Computed values

Formula; Symmetry; System; Functional; Remark; Result; lab value
B2 LuZn; -; ε_biax = -0.8% in the (001) plane; rev-vdW-DF2; -; computed energy band gap 0.00 eV; -
Mo2Se3Te; #6; -; optB88-vdW; -; density of states within about 0.4 eV of the Fermi energy 0.319 states/eV per atom; -
Ni5In2Sn; #139; -; PET-OMat-S (machine-learned potential); without LO-TO splitting; maximum zone-center phonon frequency (no LO-TO splitting) 245 cm⁻¹; -
Mg3ZnSTeSe2; #38; -; DFT (PBEsol); -; CBM effective mass 0.17 m_e; -
Y2Pd5Si2; #123; -; DFT (PBEsol); -; volume 16.7 Å³/atom; -
VNi2Si; #11; -; SCAN+rVV10; -; "power reflection coefficient at 589 nm 58.00 %; refractive index at 589 nm 3.571; optical constant k at λ = 589 nm 3.621; refractive index at 193 nm 1.820; optical constant k at λ = 193 nm 1.947"; -
Pb2Mg2SSe3; #99; under 3 GPa pressure; hybrid DFT (HSE06); -; computed energy band gap 1.43 eV; -
YLuIn2Al4; #123; -; DFT (r2SCAN); -; volume 20.4 Å³/atom; -
Y2NiZn; P21/m; +1.6% uniaxial strain along [001], other dimensions held; DFT (r2SCAN); -; "density of states within about 0.2 eV of the Fermi energy 0.862 states/eV per atom; strain energy 1.003 meV per atom; uniaxial normal stress (compression negative) 1.059 GPa"; -
Cr5B3; #140; under 12 GPa pressure; DFT (r2SCAN); -; density of states within about 0.4 eV of the Fermi energy 0.710 states/eV per atom; -
calcium carbide; #2; -; DFT (LDA); -; wavenumber of the lowest-lying optical phonon at the Brillouin zone centre (negative if imaginary) 261.6 cm⁻¹; -
ZrVCu2Pb4; #99; -; PET-OMat-S (machine-learned potential); -; heat of formation 0.21 eV/atom; -
NbRuCoTi; #216; -; DFT (r2SCAN); not the ground state; heat of formation -0.41 eV/atom; -
TiMnAs; #189; -; DFT (LDA); -; "density of states within about 0.2 eV of the Fermi energy 0.767 states/eV per atom; spin polarization around the Fermi energy 6.38 %; maximum local spin moment 0.311 Bohr magnetons"; -
UIr; #14; [010] axis strained uniaxially by +4.5%; hybrid DFT (HSE06); -; "density of states within about 0.4 eV of the Fermi energy 0.583 states/eV per atom; spin polarization around the Fermi energy 22.15 %; maximum local spin moment 1.850 Bohr magnetons"; unstrained UIr (P21/c): ordered moment = 0.6 μB (for U)
Sr2NiCuP2; #187; -; DFT (LDA); doubtful: it includes the strain energy of another functional's geometry; heat of formation -0.89 eV/atom; -
RbKMoCl4Br2; #5; [001] axis strained uniaxially by -1.2%; MACE-MPA-0 (machine-learned potential); -; "strain energy 0.205 meV per atom; uniaxial normal stress (compression negative) -0.167 GPa"; -
Pt3Cu5; #99; -; DFT (PBEsol); -; "density ρ 14.54 g/cm^3; mean nearest-neighbour distance 2.543 Å; a 3.804 Å; c lattice constant 7.125 Å; mean distance d_avg of the 12 nearest atoms from the Pt site 2.679 Å"; -
CsNaZnS2; #15; [100] axis strained uniaxially by +1.5%; DFT (r2SCAN); -; computed energy band gap 3.11 eV; -
W2Ru2Cu3Ni; #8; -; DFT (PBEsol); -; "polycrystalline P-wave velocity 5.204 km/s; polycrystalline transverse sound velocity 2.386 km/s; θD from elastic constants 341.8 K"; -
Al2B4N3As3; #38; at the lattice parameters of Ga2B4N3As3; rVV10; doubtful; CBM effective mass 0.45 m_e; -
Au2AgSn; #160; -; rev-vdW-DF2; doubtful; average vF 9.854 10⁵ m/s; -
K4OBr2; I4/mmm; +3% uniaxial strain along [110], other dimensions held; PET-MAD-S 1.6 (machine-learned potential); -; "strain energy 2.302 meV per atom; uniaxial normal stress (compression negative) 0.770 GPa"; -
In2Al4As3P3; #156; -; DFT (r2SCAN); -; compression modulus 76 GPa; -